{"formula": "MnPt₄", "sg": "I4/m", "xc": "GGA-PBEsol", "remark": "not the ground state", "volume per atom [Å3/atom]": 14.7}
{"formula": "SrGa₄O₇", "sg": "C2/c", "xc": "GGA-PBEsol", "volume per atom [Å3/atom]": 14.2, "lab value": "volume 14.11 Å³/atom (diffraction)"}
{"formula": "Na₂CaGeCl₆", "sg": "R3", "xc": "MACE-MPA-0 (machine-learned potential)", "volume per atom [Å3/atom]": 26.7}
{"formula": "KRbZrClI₃Br₂", "sg": "P1", "xc": "optB86b-vdW", "volume per atom [Å3/atom]": 36.2}
{"formula": "Sc₃Ru₂Ni", "sg": "Cmmm", "xc": "r2SCAN+rVV10", "volume per atom [Å3/atom]": 15.9}
{"formula": "PtS₂", "sg": "P6₃mc", "case": "+1.6% equibiaxial strain in (0001)", "xc": "r2SCAN+rVV10", "volume per atom [Å3/atom]": 19.5, "lab value": "unstrained PtS2 (P-3m1): volume 18.26 Å³/atom (diffraction)"}
{"formula": "GdRh₂In", "sg": "I4/mmm", "xc": "HSE", "volume per atom [Å3/atom]": 18.2}
{"formula": "Ba₄GeP", "sg": "P4/mmm", "xc": "DFT-LDA", "volume per atom [Å3/atom]": 37.3}
{"formula": "CaMgSi₃", "sg": "Pmn2₁", "xc": "r2SCAN+D3(BJ)", "volume per atom [Å3/atom]": 22.1}
{"formula": "Fr6Se2IBr", "sg": "P-6m2", "xc": "MS-PBEl", "volume per atom [Å3/atom]": 65.4}
{"formula": "ZnMoO₄", "sg": "C2/c", "xc": "r²SCAN", "volume per atom [Å3/atom]": 11.4, "lab value": "ZnMoO4 (P-1): volume 14.27 Å³/atom (diffraction)"}
{"formula": "Hf₃TiP₄", "sg": "P3m1", "xc": "r2SCAN+SOC", "volume per atom [Å3/atom]": 17.3}
{"formula": "KAuBr₂", "sg": "P6₃/mmc", "xc": "MS0", "volume per atom [Å3/atom]": 45.1}
{"formula": "LuSc₃S₄F₄", "sg": "I4mm", "case": "+0.75% equibiaxial strain in (110)", "xc": "HISS+SOC", "volume per atom [Å3/atom]": 14.2}
{"formula": "BaPtGe3", "sg": "I4mm", "xc": "optPBE-vdW", "volume per atom [Å3/atom]": 22.5, "lab value": "volume 21.31 Å³/atom (293 K, diffraction)"}
{"formula": "Zr₆CN₅", "sg": "P3̄1m", "xc": "r²SCAN", "volume per atom [Å3/atom]": 12.2}